Computed values

crystal; space group; system; functional; volume [Å³/atom]; measured
Ag2InSc3; P4/mmm; -; TPSS; 20.6; -
La4O; Pm-3m; -1.6% equibiaxial strain in (110); DFT (PBEsol); 25.9; -
HgCN2; P21/c; +1.2% uniaxial strain along [001]; r2SCAN+rVV10; 15.1; unstrained HgCN2 (P21/c): volume 15.25 Å³/atom (diffraction)
GeHfO4; P21/c; -; r2SCAN+D3(BJ)-ATM; 10.8; GeHfO4 (I41/a): volume 10.34 Å³/atom (diffraction)
BrGaI2; P-1; at 2 gigapascals; DFT (LDA); 30.9; -
ClHSZr; R3m; -; rVV10; 17.3; -
VNi; P21/m; -; hybrid DFT (HSE06); 11.5; -
AuB; P-3m1; -; TM; 12.5; -
InO4V; I41/a; -; hybrid DFT (HSE06); 10.9; InO4V (Cmcm): volume 13.53 Å³/atom (diffraction)
tetradymite (Bi2Te2S); R-3m; -; DFT (LDA); 30.2; volume 32.29 Å³/atom (diffraction)
CGe2Pb5; I-42m; -; PET-MAD-S 1.6 (machine-learned potential); 30.2; -
AlIn2N3; P-3m1; -0.8% equibiaxial strain in (0001); CHGNet 0.3.0 (machine-learned potential); 11.4; -
Cu3HfNi2; Cmmm; -; DFT (PBEsol); 12.8; -
Ti3NbC4; R-3m; -; HSE12+SOC; 10.2; -
Au3MgMo2; P4/mmm; -; MS-B86bl; 16.2; -
AlCu2InPt2Ti2; P-4m2; -; MACE-MPA-0 (machine-learned potential); 15.3; -
O2Sn; C2/m; -; optPBE-vdW; 14.6; O2Sn (P42/mnm): volume 11.92 Å³/atom (diffraction)
C54 Ge2Ti; Fddd; -; DFT (PBEsol); 15.5; volume 15.97 Å³/atom (diffraction)
Pb5Se4Te; C2/m; -; HISS; 30.1; -
CdHgS2; P-4m2; at 4 gigapascals; Stillinger-Weber (force field); 23.6; -
Al4NbRu5; P4/mmm; -; DFT (PBEsol); 13.7; -
AlAsIn3Sb3; Cm; -; MACE-MPA-0 (machine-learned potential); 32.7; -
CuRhTe4; P2/m; uniaxial strain ∥ [100]: +0.8%; DFT (PBEsol); 23.8; -
Pt5In; P-62m; -; optB86b-vdW; 16.1; -